Calculated properties

Crystal; Symmetry; Theory; Remark; Result; measured
Co2 Mo4 N1; No. 227; DFT-r2SCAN; the magnetic order is undecided; "maximum local moment m_max 1.11 μB; saturation magnetic polarisation J_s 0.30 T; abs((N_↑ − N_↓)/(N_↑ + N_↓)) at E_F 10 %; energy change from FM to the most stable non-FM ordering 0.0 meV per magnetic atom"; -
Al1 Ca1 Fe1 Te4; No. 156; DFT-PBE; -; "maximum local moment m_max 3.10 μB; saturation magnetic polarisation J_s 0.00 T; energy change from FM to the most stable non-FM ordering -315 meV per magnetic atom"; -
Li4Mn2As3; C222; DFT-r2SCAN; -; "maximum local moment m_max 3.95 μB; saturation magnetic polarisation J_s 0.29 T; abs((N_↑ − N_↓)/(N_↑ + N_↓)) at E_F 100 %; energy change from FM to the most stable non-FM ordering -115 meV per magnetic atom"; -
Fe2 Lu1 O4; No. 8; r2SCAN+U; -; "maximum local moment m_max 3.82 μB; saturation magnetic polarisation J_s 0.07 T; abs((N_↑ − N_↓)/(N_↑ + N_↓)) at E_F 16 %; energy change from FM to the most stable non-FM ordering -29 meV per magnetic atom"; Fe2 Lu1 O4 (R-3m): net moment = 0.414 μB/atom (a saturated moment, from the magnetisation)
Co2 Cs4 Ni2 O9; No. 164; DFT-r2SCAN; -; "maximum local moment m_max 2.68 μB; saturation magnetic polarisation J_s 0.00 T"; -
Cu1 Mn1 Si2 Sr2; No. 129; DFT-r2SCAN; -; "maximum local moment m_max 3.86 μB; saturation magnetic polarisation J_s 0.00 T; abs((N_↑ − N_↓)/(N_↑ + N_↓)) at E_F 0.0 %; energy change from FM to the most stable non-FM ordering -280.7 meV per magnetic atom"; -
Al1 Co3; No. 225; DFT-r2SCAN; -; "maximum local moment m_max 2.10 μB; saturation magnetic polarisation J_s 1.26 T; abs((N_↑ − N_↓)/(N_↑ + N_↓)) at E_F 58 %; energy change from FM to the most stable non-FM ordering 95 meV per magnetic atom"; -
Mn1 Re1; No. 227; DFT-r2SCAN; -; "maximum local moment m_max 3.36 μB; saturation magnetic polarisation J_s 0.00 T; abs((N_↑ − N_↓)/(N_↑ + N_↓)) at E_F 0.0 %; energy change from FM to the most stable non-FM ordering -182 meV per magnetic atom"; -
Cr2 F6 Li1; No. 7; r2SCAN+U; -; "maximum local moment m_max 3.12 μB; saturation magnetic polarisation J_s 0.80 T; energy change from FM to the most stable non-FM ordering 3 meV per magnetic atom"; -
Co2 P2 Rh1 Tc1; No. 31; r2SCAN+rVV10; -; "maximum local moment m_max 1.08 μB; saturation magnetic polarisation J_s 0.49 T; abs((N_↑ − N_↓)/(N_↑ + N_↓)) at E_F 23 %; energy change from FM to the most stable non-FM ordering 11.1 meV per magnetic atom"; -
RbMnFeF6; Imma; r2SCAN+U; -; "maximum local moment m_max 4.18 μB; saturation magnetic polarisation J_s 0.00 T; energy change from FM to the most stable non-FM ordering -72 meV per magnetic atom"; -
Cu1 F4 K2 O2 Sr2; No. 139; DFT-r2SCAN; -; "maximum local moment m_max 0.50 μB; saturation magnetic polarisation J_s 0.00 T; energy change from FM to the most stable non-FM ordering -76 meV per magnetic atom"; -
Mn1 Ni1 O6 Sb1; No. 65; DFT-r2SCAN; -; "maximum local moment m_max 2.57 μB; saturation magnetic polarisation J_s 0.51 T; abs((N_↑ − N_↓)/(N_↑ + N_↓)) at E_F 100 %; energy change from FM to the most stable non-FM ordering 8 meV per magnetic atom"; -
Fe1 N2 Na1; No. 122; DFT-r2SCAN; -; "maximum local moment m_max 0.76 μB; saturation magnetic polarisation J_s 0.00 T; abs((N_↑ − N_↓)/(N_↑ + N_↓)) at E_F 0.0 %; energy change from FM to the most stable non-FM ordering -19.8 meV per magnetic atom"; -
LaPd2O4; I41/a; DFT-PBE; -; "maximum local moment m_max 0.09 μB; saturation magnetic polarisation J_s 0.05 T; abs((N_↑ − N_↓)/(N_↑ + N_↓)) at E_F 15 %; energy change from FM to the most stable non-FM ordering 2 meV per magnetic atom"; -
CrNbF6; P-1; r2SCAN+U; -; "maximum local moment m_max 3.13 μB; saturation magnetic polarisation J_s 0.50 T; energy change from FM to the most stable non-FM ordering 4 meV per magnetic atom"; -
F6 Ir1 Li1; No. 148; DFT-r2SCAN; -; "maximum local moment m_max 0.90 μB; saturation magnetic polarisation J_s 0.00 T"; -
Nb1 Se2; No. 164; r2SCAN+D4; -; "maximum local moment m_max 0.55 μB; saturation magnetic polarisation J_s 0.15 T; abs((N_↑ − N_↓)/(N_↑ + N_↓)) at E_F 64 %; energy change from FM to the most stable non-FM ordering 0.0 meV per magnetic atom"; -
Co1 O6 U2; No. 150; DFT-HSE06; -; "maximum local moment m_max 2.63 μB; saturation magnetic polarisation J_s 0.10 T; energy change from FM to the most stable non-FM ordering -3 meV per magnetic atom"; -
Cr3 F2 O4; No. 136; r2SCAN+rVV10; -; "maximum local moment m_max 2.27 μB; saturation magnetic polarisation J_s 1.04 T; abs((N_↑ − N_↓)/(N_↑ + N_↓)) at E_F 100 %; energy change from FM to the most stable non-FM ordering 39 meV per magnetic atom"; -
La1 Mn1 O1 P1; No. 129; DFT-r2SCAN; -; "maximum local moment m_max 3.72 μB; saturation magnetic polarisation J_s 0.00 T; energy change from FM to the most stable non-FM ordering -534 meV per magnetic atom"; ordered moment = 3.28 μB (ZrCuSiAs type tetragonal, powder, for Mn, neutron diffraction)
Cl3 Cr1 Rb1; No. 14; r2SCAN+rVV10; -; "maximum local moment m_max 3.38 μB; saturation magnetic polarisation J_s 0.00 T; energy change from FM to the most stable non-FM ordering -6.5 meV per magnetic atom"; -
Fe1 Mn2 O6; No. 136; r2SCAN+U; the magnetic order is undecided; "maximum local moment m_max 3.37 μB; saturation magnetic polarisation J_s 0.27 T; energy change from FM to the most stable non-FM ordering -8 meV per magnetic atom"; -
F6 K1 Mo1 V1; No. 129; r2SCAN+U; -; "maximum local moment m_max 2.23 μB; saturation magnetic polarisation J_s 0.00 T; energy change from FM to the most stable non-FM ordering -44 meV per magnetic atom"; -
NiTiO3; R3c; DFT-r2SCAN; -; "maximum local moment m_max 1.59 μB; saturation magnetic polarisation J_s 0.00 T; energy change from FM to the most stable non-FM ordering -14 meV per magnetic atom"; "NiTiO3 (R-3): ordered moment = 2.3 μB (for Ni, neutron diffraction); NiTiO3 (R-3): saturation moment per atom = 0.446 μB (in a saturating field, 1.5 K, pulsed-field magnetisation)"
FeMoO4Cl; P4/nmm; DFT-PBE; -; "maximum local moment m_max 3.63 μB; saturation magnetic polarisation J_s 0.00 T; energy change from FM to the most stable non-FM ordering -27 meV per magnetic atom"; -
CaEr6Ir2Po2; Imm2; DFT-r2SCAN; 4f moments left out; "maximum local moment m_max 0.13 μB; saturation magnetic polarisation J_s 0.05 T; abs((N_↑ − N_↓)/(N_↑ + N_↓)) at E_F 2 %"; -
Na3Co2SiO6; C2/m; DFT-r2SCAN; -; "maximum local moment m_max 0.49 μB; saturation magnetic polarisation J_s 0.10 T"; -
Fe1 Rh2 Sb1; No. 139; DFT-r2SCAN; -; "maximum local moment m_max 3.21 μB; saturation magnetic polarisation J_s 0.70 T; abs((N_↑ − N_↓)/(N_↑ + N_↓)) at E_F 36 %; energy change from FM to the most stable non-FM ordering 41 meV per magnetic atom"; Fe1 Rh2 Sb1 (phase not stated): saturation moment per atom = 0.7 μB (77 K, in 7 kOe)
RuOF3; I4/m; r2SCAN+rVV10; -; "maximum local moment m_max 1.18 μB; saturation magnetic polarisation J_s 0.00 T; energy change from FM to the most stable non-FM ordering -234 meV per magnetic atom"; -
Cs5 Gd1 O3 S1; No. 1; DFT-PBE; -; "maximum local moment m_max 6.71 μB; saturation magnetic polarisation J_s 0.23 T; energy change from FM to the most stable non-FM ordering 0.0 meV per magnetic atom"; -
ThCr2Si2-type BaCo2As2; -; DFT-r2SCAN; -; "maximum local moment m_max 1.13 μB; saturation magnetic polarisation J_s 0.00 T; abs((N_↑ − N_↓)/(N_↑ + N_↓)) at E_F 0.0 %; energy change from FM to the most stable non-FM ordering -9 meV per magnetic atom"; -